| formula | space group | system | method | remark | result | measured |
|---|---|---|---|---|---|---|
| lutetium gallium oxide (LuGaO$_3$) | P6$_3$/mmc, No. 194 | +2.25% shear, axes [0001] and [11$\bar{2}$0] | DFT (PBE) | - | average nearest-neighbour interatomic distance 2.009 Å; d$_{min}$(O–first shell) 1.931 Å; longest O bond length in the first coordination shell 2.010 Å | - |
| Tl | P63/mmc | - | DFT (PBEsol) | - | stiffness matrix element C13 29.25 GPa; stiffness matrix element C33 65.51 GPa; stiffness matrix element C44 9.95 GPa; Hill-averaged Poisson ratio 0.415; longitudinal acoustic velocity (polycrystalline average) 1.937 km/s; shear sound speed (polycrystalline) 0.738 km/s | C13 = 29 GPa (single crystal, 300 K, ultrasonic pulse-echo), C33 = 54.9 GPa (α-Tl, hcp), C44 = 7.26 GPa (single crystal, 300 K), Poisson's ratio = 0.45 (polycrystal, 295 K), longitudinal speed of sound = 1630 m/s (hcp), transverse speed of sound = 480 m/s, or 0.48 km/s |
| Al$_2$PAs | R3m, No. 160 | -1.2% equibiaxial strain in (11$\bar{2}$0) | DFT (PBEsol) | - | strain along the (11$\bar{2}$0) plane normal 0.819 % | - |
| indium gallium oxide (InGa$_3$O$_6$) | Cm, No. 8 | - | DFT (PBEsol) | doubtful | m$_h$* (harmonic average over directions) 1.396 m_0 | - |
| In2AsSb | Pmm2 | - | DFT (PBEsol) | - | atomic volume 25 Å³/atom | - |
| strontium copper iron oxide (Sr$_3$CuFe$_2$O$_6$) | P4/mmm, No. 123 | - | r2SCAN+rVV10 | - | formation energy -2.2 eV/atom | - |
| hcp Ni | - | AFM, alternating (11$\bar{2}$0) planes | revTPSS | doubtful: the average over energy may be far from the value at the Fermi level itself, and can even change the other way | density of states N(E) averaged over approximately E$_F$ ± 0.4 eV 2.118 states/eV per atom | - |
| WSeTe | - | sheet, +1% biaxial strain in its plane | DFT (PBEsol) | - | average nearest-neighbour interatomic distance 2.600 Å; thickness between the outermost atoms 3.466 Å; d$_{min}$(W–first shell) 2.545 Å; longest W bond length in the first coordination shell 2.708 Å | - |
| intermetallic TaNbMo$_2$Al$_{12}$ | Pmmm, No. 47 | -1.5% equibiaxial strain in (001) | r2SCAN meta-GGA | - | a 3.734 Å; lattice constant b 7.545 Å; length of lattice vector c 8.468 Å; density 5.495 g/cc; average nearest-neighbour interatomic distance 2.646 Å; d$_{min}$(Mo–first shell) 2.604 Å | - |
| Ru | - | +2.25% equibiaxial strain in (0001) | optB86b-vdW | - | density of states N(E) averaged over approximately E$_F$ ± 0.2 eV 0.816 states/eV per atom; average v$_F$ 6.602 10⁵ m/s; strain energy 26.32 meV/atom; mean in-plane stress (negative in compression) 13.31 GPa | - |
| tantalum vanadium oxide (TaVO$_4$) | Pmn2$_1$, No. 31 | - | DFT-LDA | - | net spin moment 0.3 Bohr magnetons per atom | - |
| LuTlPI | R3m | -2.4% biaxial strain in the (0001) plane | PBE+D3(BJ) | without LO-TO splitting | top zone-centre optical mode 278 1/cm | - |